Computed values

| crystal | symmetry | case | functional | remark | result | expt. |
|---|---|---|---|---|---|---|
| NbZr3Sb2As2 | P-6m2, hexagonal | - | HSE06 | doubtful: it includes the strain energy of another functional's geometry | E_form -1.0 eV per atom | - |
| ordered Pb2CdSe1.5Te1.5 | Cm, monoclinic | at 4.5 GPa | HSE06 | - | computed smallest direct gap 1.103 eV | - |
| C16H6N4O4 | P21, monoclinic | - | r²SCAN+D3(BJ) | doubtful: two programs disagree under rVV10 | cell length a 3.720 Å | - |
| RhLi2Cs2O4 | Immm, orthorhombic | +1% biaxial strain in the (001) plane | PBEsol+DMFT | - | largest paramagnetic-state d-shell local moment at long times 0.762 μ_B; maximum equal-time d-shell moment 1.413 μ_B | - |
| ferberite (FeWO4) | P2/c | +2.25% biaxial strain in the (001) plane, other dimensions held | r2SCAN | - | optical reflectance for 589 nm light 14.74 %; refractive index at 589 nm 2.232; Im(ñ) at 589 nm 0.162; refractive index at 193 nm 1.775; Im(ñ) at 193 nm 1.130 | unstrained FeWO4 (ferberite, P2/c): refractive index 2.4 (at 671 nm) |
| GaAgLa2 | Fm-3m, cubic | - | SG4 | - | density of states N(E) averaged over approximately EF ± 0.2 eV 1.100 states/eV per atom; average vF 2.819 10⁵ m/s; G_Hill 16.54 GPa; E_Hill 45.20 GPa; elastic stiffness constant C11 65.91 GPa; elastic stiffness constant C12 51.27 GPa | - |
| PbSrGeSe4 | Ama2, orthorhombic | +3.6% shear strain between [100] and [010] | HSE06 | - | strong optical absorption onset E_onset at 10 μm⁻¹ 2.722 eV; optical reflectance for 589 nm light 26.02 %; refractive index at 589 nm 3.082; Im(ñ) at 589 nm 0.000; refractive index at 193 nm 1.989; Im(ñ) at 193 nm 1.972 | - |
| Ga2Pu | P6/mmm, hexagonal | - | WC | - | computed E_gap 0.0 eV | - |
| PtNb2S6 | C2/m | at 2 GPa | optPBE-vdW | - | density of states N(E) averaged over approximately EF ± 0.2 eV 0.175 states/eV per atom | - |
| In4BAs3Sb2 | Cm, monoclinic | on the lattice of Ga4BAs3Sb2 | r2SCAN | - | density of states N(E) averaged over approximately EF ± 0.2 eV 0.023 states/eV per atom | - |
| Ag2SiSe3 | Cc, monoclinic | - | r2SCAN | doubtful | directional harmonic mean hole mass ⟨1/mh*⟩⁻¹ 0.453 m0 | - |
| C14H12Cl6Si2 | P-1, triclinic | +0.5% biaxial strain in the (001) plane | rVV10 | - | volume per atom 13 A^3/atom | unstrained C14H12Cl6Si2 (P-1): volume 13.78 Å³/atom (293 K, diffraction) |
| VFeSrF7 | C2, monoclinic | - | r2SCAN | - | highest spin magnetic moment among all atomic sites 3.780 μ_B | - |
| ordered GaTe0.5S0.5 | R3m, rhombohedral | -1% uniaxial strain along [1-100] | rMGGAC | - | computed E_gap 1.8 eV | - |
| La2Sc2HfZrPt4 | C222 | - | HSEsol+SOC | - | density of states N(E) averaged over approximately EF ± 0.2 eV 0.668 states/eV per atom | - |
| AlGa2B2As5 | Imm2, orthorhombic | - | r2SCAN | - | volume per atom 19 A^3/atom | - |
| CuCo2Ru2 | I4mm, tetragonal | - | PBEsol | - | elastic stiffness constant C13 198.0 GPa; elastic stiffness constant C33 345.4 GPa; elastic stiffness constant C44 171.9 GPa; highest spin magnetic moment among all atomic sites 0.545 μ_B; ν_VRH 0.276; longitudinal acoustic velocity (polycrystalline average) 6.277 km/s | - |
| ordered Sr5N2Se0.5S1.5 | P1, triclinic | -2% biaxial strain in the (010) plane | rev-vdW-DF2 | - | directional harmonic mean hole mass ⟨1/mh*⟩⁻¹ 1.726 m0 | - |
| α-nickel(II) molybdate | - | +1.6% biaxial strain in the (100) plane | HSE06 | doubtful | directional harmonic mean hole mass ⟨1/mh*⟩⁻¹ 1.825 m0 | - |
| Co2SrB2 | Fddd, orthorhombic | - | r2SCAN | - | volume per atom 13 A^3/atom | - |
| ordered Ba0.25Ca0.75MgPH | I4mm, tetragonal | - | r²SCAN50 | - | computed E_gap 3.9 eV | - |
| Be2Hg2MgSe5 | I-4m2, tetragonal | - | evGW0@r²SCAN | - | computed E_gap 1.8 eV | - |
| HgMn3S2Se2 | R3m, rhombohedral | - | PBEsol | - | density of states N(E) averaged over approximately EF ± 0.2 eV 0.335 states/eV per atom; near-EF spin polarization -61.97 %; highest spin magnetic moment among all atomic sites 4.307 μ_B | - |
| Al6Zn2Sc3Hf | R3m, rhombohedral | - | r2SCAN | - | E_form -0.5 eV per atom | - |
| Al5Sb3Se3 | Pmm2 | - | PBEsol | - | directional harmonic mean hole mass ⟨1/mh*⟩⁻¹ 0.261 m0; G_Hill 18.22 GPa; E_Hill 46.51 GPa; ν_VRH 0.277; longitudinal acoustic velocity (polycrystalline average) 3.860 km/s | - |
| Pb4Ge3Sn | Amm2 | at 1 GPa | GAM | - | computed E_gap 0.0 eV | - |
| InTe (indium(II) telluride) | - | 2D sheet | LDA | - | ionization energy 5.7 eV | - |
| Y2Si2O7 | P21/m | +6.75% shear strain between [001] and [010] | HSE06 | - | computed E_gap 7.0 eV | - |
| H8NC3Cl | P21/c, monoclinic | - | r²SCAN+D3(BJ)-ATM | - | volume per atom 9 A^3/atom | volume 9.42 Å³/atom (296 K, diffraction) |
| NiAs-type SnPt | - | - | WC | - | computed E_gap 0.0 eV | band gap 0 eV (B8_1, a metal, no gap) |
| AgMgRbTe2 | Cmme, orthorhombic | - | PET-MAD-S 1.6 (machine-learned potential) | - | K0 17 GPa | - |
| Mo3S2Se4 | P3m1, trigonal | - | rev-vdW-DF2 | - | volume per atom 20 A^3/atom | - |